First-principles data

Calculations on magnesium vanadium oxide (MgV2O4) (I41/amd) (+1% biaxial strain in the (001) plane) with r²SCAN yield a net magnetic moment μ of 0.00 Bohr magnetons per atom. Calculations on cobalt zinc fluoride (Co3ZnF8) (P2/m) (+3% uniaxial strain along [010], other dimensions held) with PBEsol yield a net magnetic moment μ of 0.75 Bohr magnetons per atom. Calculations on Fe5Ni3 intermetallic (C222) (+1% biaxial strain in the (001) plane) with LDA yield a net magnetic moment μ of 1.87 Bohr magnetons per atom. Experimentally, unstrained Fe0.625Ni0.375 (alloy) has a saturation moment per atom of 1.914 μB (2 K, mean moment, mainly fcc). With RPBE, we obtain for TiCo2Al intermetallic (P4/mmm) (-4.5% uniaxial strain along [001]) a net magnetic moment μ of 0.24 Bohr magnetons per atom. Measurements on unstrained TiCo2Al (Fm-3m) find a saturation moment per atom of 0.185 μB. With PBEsol, we obtain for strontium niobium ruthenium oxide (Sr2NbRuO6) (I4/m) a net magnetic moment μ of 0.10 Bohr magnetons per atom. With PBE, we obtain for manganese metatitanate-II (at 2.5 GPa) a net magnetic moment μ of 1.00 Bohr magnetons per atom. Calculations on osmium manganese oxide (OsMnO4) (Cmmm) with rSCAN (remark: doubtful) yield a net magnetic moment μ of 0.28 Bohr magnetons per atom. With r²SCAN, we obtain for Cr6CoCu intermetallic (P-6m2) a net magnetic moment μ of 0.20 Bohr magnetons per atom.